r2SCAN+rVV10 with HSE06 band edges gives tetragonal Ga2TeS4 [I4/m] a p type limit above valence band of 0.38 eV and a n type limit below conduction band of 1.32 eV. r2SCAN with HSE06 band edges predicts that the selenium vacancy (V_{Se}) in orthorhombic Ta2Pd3Se8 [Pbam] (Wyckoff site 4h, x = 0.07, y = 0.38, z = 0.5, growth conditions giving the lowest defect formation energy) (remark: further charges may be stable) has a formation energy with Fermi level at valence band top (charge +2) of 1.49 eV, a formation energy with Fermi level at valence band top (charge +1) of 1.00 eV and a formation energy with Fermi level at valence band top (charge 0) of 1.33 eV. HSE06 predicts that an orthorhombic La2Se2S(100) slab [Cmc21] (top layer La2Se2S, then La2Se2S, from the bulk band edges) has an ionization potential of 4.40 eV. r2SCAN gives the (101) surface of HoRuSi [Pnma] (ending in Ho over HoSi) a work function of 3.03 eV. r2SCAN gives a monoclinic MgSeO3·2H2O(001) slab [P21/c] (top layer O, then OH, from the bulk band edges) an ionization potential of 7.45 eV. HSE06 predicts that interstitial fluorine complexed with a niobium-on-zirconium substitution (F_{i}–Nb_{Zr}) in baddeleyite (zirconia) (remark: Nb_Zr–F_i can rearrange into a lower defect) has a transition level above valence band (+1/0) of 1.00 eV, a transition level below conduction band (+1/0) of 4.21 eV, a transition level above valence band (0/-1) of 3.96 eV, a transition level below conduction band (0/-1) of 1.24 eV, a transition level above valence band (-1/-2) of 4.54 eV and a transition level below conduction band (-1/-2) of 0.66 eV. HSE06 gives a CdI2-type zirconium diselenide(0001) slab (top layer Se, then Zr, from the bulk band edges) an electron affinity of 5.12 eV. When ZrSe2 (P-3m1) is measured, the electron affinity is 5.02 eV ((001) face, photoemission threshold minus known band gap). HSE06 gives a monoclinic chromium(II) bromide(20-1) slab [C2/m] (top layer Br, then Cr, from the bulk band edges) an ionization potential of 6.51 eV. r2SCAN+rVV10 predicts that a disordered solid solution of Ta0.25Mo0.75Se2 [P63/mmc] has a mean nearest neighbour distances (Mo–Se) of 2.54 Å and a mean nearest neighbour distances (Ta–Se) of 2.57 Å. HSE06 on a learned potential's paths gives silver vacancy (V_{Ag}) diffusion in orthorhombic AgHgSI [Pmma] (ion charge: 1, path: the easiest) a migration barrier of 0.23 eV. HSE06 gives a cubic Zn2Ge3O8(100) slab [P4332] (top layer a half layer of Zn, then Ge3O8, 2 Zn, Ge3O8, 2 Zn, Ge3O8 and 2 Zn, from the bulk band edges) an electron affinity of 4.23 eV. r2SCAN gives the (100) surface of MnNbVSe4 [Cm] (ending in half a plane of Mn over Se, Se and V and, on the other side, ending in half a plane of Mn over Se, Se and Nb) a mean surface energy of 0.51 J/m² and a mean tensile surface stress averaged over directions of -0.4 N/m. r2SCAN+rVV10 with HSE06 band edges gives a chlorine interstitial (Cl_{i}) in tetragonal bismuth oxychloride [P4/nmm] a transition level above valence band (+1/-1) of 1.88 eV and a transition level below conduction band (+1/-1) of 1.70 eV. r2SCAN predicts that the (100) surface of Mg6TiO8 [Fm-3m] (ending in O over Mg4O2, from the bulk band edges) has an ionization potential of 5.83 eV. r2SCAN gives an orthorhombic YCr6Ge6(011) slab [Amm2] (top layer 2 Ge, then 2 Cr) a work function of 4.63 eV. r2SCAN with HSE06 band edges gives a silicon-on-boron substitution (Si_{B}) in orthorhombic MgCoBO4 [Pnma] a transition level above valence band (+1/0) of 3.18 eV and a transition level below conduction band (+1/0) of 1.23 eV.